Computed values

[HSEsol] Au, under biaxial strain of +1.5% in the (111) plane: calculated VBM–CBM gap = 0.00 eV [experiment: unstrained Au (Fm-3m): band gap = 0 eV (a metal, no gap)]
[SOGGA] ordered Ba0.5Sr0.5In (#160): formation energy per atom = -0.32 eV per atom
[DFT (PBE)] AlFeNd3S7 (#173): a = 9.753 Å, unit-cell edge length c = 6.285 Å
[LAK] BiFe2NaO6 (#146), FM ordering: largest atomic spin magnetic moment = 3.803 μB
[DFT (PBEsol)] PtCoRh6 (#65): polycrystalline longitudinal sound velocity = 6.000 km/s, S-wave velocity of the polycrystalline material = 3.377 km/s, Debye temperature ΘD from the average sound velocity = 470.9 K
[OFR2] AlCuRu2 (#10): average volume per atom = 13.1 Å³/atom
[MACE-MPA-0 (machine-learned potential)] Al2CuNiIr2 (#99), uniaxially strained by -2.4% along [110]: average volume per atom = 12.8 Å³/atom
[PET-MAD-S 1.6 (machine-learned potential)] Ga2In3As2Sb3 (#5): formation energy per atom = -0.29 eV per atom
[revM06] SnIn2Te (#122): calculated VBM–CBM gap = 1.51 eV
[PET-MAD-S 1.6+D3(BJ) (machine-learned potential)] Cs2SiF6 (#225): average volume per atom = 19.1 Å³/atom [experiment: volume = 19.52 Å³/atom (diffraction)]
[vdW-DF3-opt1] SnGa4Ca5 (#123): mean density of states in a window of roughly ±0.2 eV centred on EF = 0.445 states/eV per atom
[LAK] SbAgSe2 (#166): average volume per atom = 25.8 Å³/atom
[HSE03] Pt5Cr (#6): calculated VBM–CBM gap = 0.00 eV
[PBEsol+DMFT] Ni3PdMn2 (#10): calculated VBM–CBM gap = 0.00 eV
[DFT (r2SCAN)] NiRh6V5 (#71), uniaxially strained by -1% along [100]: longest Ni–neighbour distance in the first coordination sphere = 2.729 Å, mean transverse normal strain = 0.388 %
[HLE16] K2CdSnI6 (R3): average electronic part of the relative permittivity = 4.015, long-wavelength refractive index n∞ averaged over polarisation directions = 2.004
[DFT (r2SCAN)] Mg4ZrTaFe2Rh8 (I4/mmm): largest atomic spin magnetic moment = 3.464 μB
[DFT (LDA)] AlGa3BSb5 (#160): mean density of states in a window of roughly ±0.2 eV centred on EF = 0.034 states/eV per atom
[DFT (r2SCAN)] Ge4SSeTe2 (#123): formation energy per atom = 0.00 eV per atom
[MACE-MPA-0+D3(BJ) (machine-learned potential)] PtSnS2Se2 (#6) (remark: doubtful: it relaxed to a cell whose proportions differ from the given one's by over 8%): G_Hill = 21.07 GPa, Young's modulus (Voigt–Reuss–Hill average) = 54.61 GPa, Voigt-Reuss-Hill Poisson ratio ν_VRH = 0.296
[MS-PBEl] B2 RuV, P = 12 GPa: mean density of states in a window of roughly ±0.2 eV centred on EF = 1.469 states/eV per atom, average band velocity magnitude at EF = 3.412 10⁵ m/s
[hybrid DFT (HSE06)] Co7Rh (#187), under biaxial strain of -1.2% in the (11-20) plane: mean density of states in a window of roughly ±0.2 eV centred on EF = 0.257 states/eV per atom, spin polarisation in the vicinity of the Fermi level = -31.34 %, largest atomic spin magnetic moment = 2.132 μB
[rev-vdW-DF2] H8TiN2F6 (#164): energy at which optical absorption first reaches 10 per micrometre = 4.951 eV, power reflection coefficient at 589 nm = 6.219 %, refractive index at 589 nm = 1.665, optical constant k at λ = 589 nm = 0.000, refractive index at 193 nm = 1.270, optical constant k at λ = 193 nm = 0.392
[BLYP+D3] C12H8O4S4 (#20), under biaxial strain of -1.2% in the (001) plane: CBM effective mass = 1.72 m_0